Experiment gives bulk CoTi (Pm-3m) a band gap of 0 eV (a metal, no gap). According to r2SCAN, the (110) CsCl-type CoTi surface (10.5-Å-thick slab) (remark: doubtful) has a calculated Eg of 0.0 eV.
Measurements on Si (Fd-3m) find a band gap of 1.17 eV (0 K). According to PBEsol, c-silicon has a calculated Eg of 0.5 eV.
At the HSE06 level, the (110) CaSr surface (P4/mmm, no. 123) (14.4-Å-thick slab) shows a calculated Eg of 0.0 eV.
Measurements on MoTe2 (P63/mmc) find an optical gap of 1.1 eV (nanostructure, 1 layer, absorption spectrum). At the HSE06@PBE level, a 2D slab of hexagonal molybdenum ditelluride (N = 3 layers) shows a calculated Eg of 1.2 eV.